DFT results

## WMo3S6Se2 (P3m1, No. 156)
PBE+D3(BJ) results
lattice constant a: 3.180 Å
lattice constant c: 24.46 Å
density: 6.371 g/cm³
mean distance to the nearest neighbour: 2.424 Å
shortest distance from S to its first shell of neighbours: 2.398 Å
longest distance from S to its first shell of neighbours: 2.407 Å

## thallium monotelluride (I4/mcm, No. 140), under biaxial strain of -1% in the (100) plane
MACE-MPA-0 (machine-learned potential) results
energy relative to the unstrained cell: 0.740 meV/atom
mean in-plane stress, positive in tension: -0.333 GPa

## ThReB4 (Cmmm, No. 65), under biaxial strain of -1% in the (001) plane
r²SCAN results
longest distance from Re to its first shell of neighbours: 2.694 Å
strain normal to the (001) plane: 0.570 %

## RhPtAl2 (P4/mmm, No. 123)
DFT-LDA results
volume: 13.5 Å³ per atom

## HgMg7S6Se2 (Cm, No. 8)
DFT-LDA results
hole mass (harmonic mean over directions): 0.597 m_e

## Fe3Co2Pt (P-3m1), +2.25% shear strain between [11-20] and [0001]
EAM (force field) results
energy relative to the unstrained cell: 1.254 meV/atom
shear stress: 1.553 GPa

## Pd3Pt3GeSi2 (P-6, No. 174)
RPBE results
remark: doubtful: it includes the strain energy of another functional's geometry
energy of formation: -0.58 eV per atom

## Ba2BiTaO6 (R-3), +3% biaxial strain in the (10-10) plane
CHGNet 0.3.0 (machine-learned potential) results
volume: 16.6 Å³ per atom

## Si (Ia-3)
Tersoff (force field) results
shear modulus (Hill average): 41.74 GPa
Young's modulus (Hill average): 109.3 GPa
energy relative to the Cmcm structure: 48.28 meV/atom
Poisson's ratio (Hill average): 0.310
Vickers hardness (empirical estimate): 6.303 GPa
longitudinal speed of sound in a polycrystal: 7.717 km/s
experimental value: Si (Fd-3m): shear modulus 66.6 GPa (isotropic aggregate from single-crystal elastic data), Poisson's ratio 0.28 (298 K), Vickers hardness 12 GPa, longitudinal speed of sound 8.43 km/s (approximate); Si (phase not stated): Young's modulus 160 GPa (polycrystal, microscale structure)

## NbN (Fm-3m)
optB88-vdW results
volume: 11.0 Å³ per atom
experimental value: volume 10.52 Å³/atom (diffraction)

## TlGaSSe, 2D form
HSE06@PBE results
calculated band gap: 1.35 eV

## GeZrO3 (I4/m, No. 87), 0.5 GPa
rev-vdW-DF2 results
remark: doubtful
hole mass (harmonic mean over directions): 1.726 m_e